First-principles data

Q: What does r²SCAN+rVV10 give for a sheet of WMoSSe₃ (Cm) (layer count 2) (remark: doubtful)?
A: The ionisation energy is 5.5 eV.

Task: estimate the PBE+D3(BJ) result for the α-cristobalite GeO₂ (001) surface (P4₁2₁2) (7.3 Å thick layer).
Answer: ionisation energy 7.8 eV

Task: estimate the PBE+D3(BJ) result for a sheet of tetradymite-type Sb₂SeTe₂ (layer count 2).
Answer: ionisation energy 4.7 eV

Q: What does HSE06+D3(BJ) give for the (010) surface of In2GaAs2Sb (Imm2) (19.3 Å film)?
A: The ionisation energy is 4.9 eV.

Task: estimate the PBEsol result for the (110) surface of SnGe (F-43m) (8.8 Å film, hydrogen-capped).
Answer: ionisation energy 4.5 eV

Q: What does HSE06 give for the Si₃GeSn₂ (100) surface (Imm2) (d_slab = 6.2 Å, hydrogen termination)?
A: The ionisation energy is 5.0 eV.

Q: What does PW91 give for the (001) surface of SnS2 (Fd-3m) (13.2 Å film)?
A: The ionisation energy is 6.0 eV.
As measured, SnS2 (2H polytype, hexagonal layered, P-3m1) has an ionisation energy of 6.44 eV (single crystal, (001) face, 300 K, XPS valence band and secondary electron cut-off).

Q: What does HSE06@PBE give for the (11-20) surface of In2GaP3 (P3m1) (4.1 Å film)?
A: The ionisation energy is 5.9 eV.